Calculated properties

Formula	Space group	lab value	Functional	E$_f$ [eV/atom]
D022 TiAl$_3$	No. 139	formation enthalpy = -146.44 kJ/mol (298 K)	HSEsol	-0.44
orthorhombic Ba$_2$SmInTe$_5$	No. 36	-	vdW-DF3-opt2	-1.33
zinc-blende InSb	No. 216	formation enthalpy = -30.5 kJ/mol (zincblende, 300 K)	rVV10	-0.08
rhombohedral InSe	-	formation enthalpy = -118 kJ/mol (at 298 K)	HSE06	-0.65